Simulation summary

r²SCAN run on CrMnP (P-62m) finished: average volume per atom = 14 A^3/atom
r2SCAN+rVV10 run on C3H5NO2SZn (P212121) finished: average volume per atom = 9 A^3/atom [experiment: volume = 9.63 Å³/atom (150 K, diffraction)]